At the DFT-HSE06 level, SrB<sub>7</sub>C<sub>2</sub>N<sub>4</sub>H<sub>3</sub> in P1 shows a volume per atom of 10.8 Å^3/atom.

At the r2SCAN+rVV10 level, Sn<sub>4</sub>Se<sub>9</sub> in C2/m shows a volume per atom of 26.9 Å^3/atom.

At the DFT-r2SCAN level, ScWN3 in C2/c shows a volume per atom of 14.0 Å^3/atom.

At the DFT-r2SCAN level, lithium orthotantalate in C2/m shows a volume per atom of 9.3 Å^3/atom. As measured, Li3TaO4 (C2/c) has a volume of 9.43 Å³/atom (293 K, diffraction).